Calculated properties

Calculations on La₂RhPd in P4/mmm with DFT-PBEsol yield a volume of 22.8 Å3/atom.

Calculations on YSc2InN4 in I-4m2 (-1.6% biaxial strain in the (001) plane) with MACE-MPA-0 (machine-learned potential) yield a volume of 12.5 Å3/atom.

With DFT-HSE06, we obtain for NbAs in I4₁md (-2.4% biaxial strain in the (100) plane) a volume of 16.8 Å3/atom. Experiment gives unstrained NbAs (I41md) a volume of 17.39 Å³/atom (diffraction).

Calculations on In₃Al₂P₂Sb₃ in R3m with rev-vdW-DF2 (remark: doubtful: it includes the strain energy of another functional's geometry) yield a formation enthalpy of -0.12 eV/atom.

With DFT-r2SCAN, we obtain for CdAlGeN₃ in P2₁ a volume of 12.1 Å3/atom.

Calculations on CaCuN in P42/mmc with MACE-MPA-0 (machine-learned potential) yield a formation enthalpy of -0.57 eV/atom.

With MACE-MPA-0 (machine-learned potential), we obtain for Sc₄SnSiO₄ in Cmmm (remark: doubtful: the cell and its end members may not have kept one structure) an energy relative to the composition-weighted average of Sc₂SnO₂ and Sc₂SiO₂ in their I4/mmm forms of -5.498 meV/atom.

Calculations on In₄AlSb₃As₂ in Imm2 with DFT-r2SCAN (remark: doubtful: the gap is so narrow that the bands may be inverted) yield an electron band mass of 0.02 m₀.

With DFT-r2SCAN, we obtain for LiBa₂NTe in P4/mmm a formation enthalpy of -1.13 eV/atom.

With DFT (LDA), we obtain for antiperovskite Ti₃InN (+1% biaxial strain in the (001) plane) a minimum optical phonon frequency ω_min at the Γ point (imaginary modes negative) of 166.4 cm⁻¹.

Calculations on In₂BN₂P in Imm2 with EV93 (remark: doubtful: the gap is so narrow that the bands may be inverted) yield a hole effective mass (harmonic mean over directions) of 0.127 m₀.

Calculations on Fe₃GaSi₂ in P6/mmm (+1.6% biaxial strain in the (0001) plane) with PET-OMat-S (machine-learned potential) yield a max. Γ phonon freq. (computed cell) of 437.2 cm⁻¹, a strain energy of 8.988 meV/atom and an average in-plane normal stress (+ tensile, − compressive) of 6.199 GPa.